{"compound": "Ag₂Se", "space_group": "Fm3̄m", "method": "r²SCAN", "cell volume per atom [Å^3/atom]": 22, "experiment": "Ag2Se (P212121): volume 19.80 Å³/atom (diffraction)"}
{"compound": "Na₂PbO₂", "space_group": "P2₁2₁2₁", "method": "SevenNet-l3i5+D3(BJ) (machine-learned potential)", "E_f [eV/atom]": -1.3}
{"compound": "AgBiCr2O8", "space_group": "I-4", "system": "+3.6% shear strain between [100] and [001]", "method": "PET-MAD-S 1.6 (machine-learned potential)", "strain-induced change in total energy [meV/atom]": 0.659, "stress in shear [GPa]": 0.696}
{"compound": "MoO₃", "system": "two-dimensional (2D) nanosheet", "method": "WC", "ionisation energy [eV]": 8.2}
{"compound": "IrPt", "space_group": "R3̄m", "system": "(101̄0) biaxial strain, ε∥ = +3%, ε⊥ = 0", "method": "r²SCAN", "lowest zone-center optical phonon frequency (negative if imaginary) [cm⁻¹]": 91.95}
{"compound": "α-quartz SiO₂", "space_group": "P3₁21", "system": "-1.2% (0001) biaxial strain", "method": "PW91", "remark": "doubtful", "direction-averaged hole mass mh (harmonic mean) [m0]": 3.323}
{"compound": "ZnSiCS", "space_group": "P3m1", "system": "constrained to the CdSiCS lattice", "method": "PBEsol", "direction-averaged hole mass mh (harmonic mean) [m0]": 0.410}
{"compound": "GaBAs₂", "space_group": "R3m", "system": "external pressure of 3 GPa", "method": "PBE", "remark": "doubtful: the gap is so narrow that the bands may be inverted", "direction-averaged hole mass mh (harmonic mean) [m0]": 0.137}